First-principles data

* HfZrO4 in P-4m2, No. 115: BLYP volume 11.9 Å³/atom
* Ge2SbGaTe5 in P3m1, +3% biaxial strain in the (0001) plane, other dimensions held: rev-vdW-DF2 mean distance to the nearest neighbour 2.969 Å, shortest distance from Ga to its first shell of neighbours 2.823 Å, longest distance from Ga to its first shell of neighbours 3.167 Å
* W2SSe3, free-standing 2D crystal: r2SCAN meta-GGA (remark: doubtful) electron affinity 3.60 eV
* TiIrSi in Pnma, No. 62, uniaxially strained by +3.6% along [010]: SevenNet-0 (machine-learned potential) energy relative to the unstrained cell 3.937 meV/atom, uniaxial stress, positive in tension 2.591 GPa
* CoAsO3 in R3c, No. 161, (0001)-plane biaxial strain: +1%: DFT (PBEsol) energy relative to the unstrained cell 1.888 meV/atom, mean in-plane stress, positive in tension 3.018 GPa, density of states within about 0.2 eV of the Fermi level 0.254 states/eV per atom
* BiSb3Te6 in R3m, No. 160, uniaxially strained by -1% along [1-100]: PBE+D3 calculated band gap 0.00 eV; vs experiment: unstrained BiSb3Te6 (alloy, R-3m): band gap 0.17 eV (FTIR absorption edge)
* anatase (TiO2), uniaxially strained by +1.2% along [001]: GFN1-xTB (tight binding) calculated smallest direct gap 1.789 eV; vs experiment: unstrained TiO2 (anatase, I41/amd): smallest direct gap 3.5 eV
* CdZnTe2 in P-4m2, on the lattice of HgZnTe2: PET-OMat-S (machine-learned potential) bulk modulus 37 GPa
* Te2MoO9 in Cmmm, on the lattice of W2MoO9: rSCAN calculated smallest direct gap 1.620 eV
* Sr2ZrTiO6 in Amm2, No. 38: DFT (PBEsol) formation energy -3.27 eV/atom
* RbBa4Sb3O in I4/mcm, No. 140, (001)-plane biaxial strain: -2%: SevenNet-0 (machine-learned potential) volume 37.5 Å³/atom
* rock-salt LiBr in Fm-3m, at 15 GPa: HSE06 hybrid DFT calculated band gap 6.91 eV; vs experiment: LiBr (Fm-3m) at ambient pressure: band gap 7.9 eV
* Mg2CdZnO4 in P4/mmm, No. 123: HSE06 hybrid DFT calculated band gap 1.81 eV
* Sr2InNiO5 in Ima2, No. 46: PBE+U net magnetic moment 0.11 μB/atom
* SeMoO6 in P4/mmm, No. 123, external pressure of 2.5 GPa: DFT (PBEsol) volume 12.7 Å³/atom
* Ce2TeS in P4/mmm, No. 123, (100)-plane biaxial strain: -0.5%: DFT (PBEsol) volume 26.3 Å³/atom